Calculated properties

Task: estimate the r2SCAN+rVV10 result for tetragonal titanium(II) hydride (at a pressure of 9 GPa).
Answer: volume per atom 6.7 Å³/atom
When TiH2 (I4/mmm) at ambient pressure is measured, the volume is 7.25 Å³/atom (diffraction).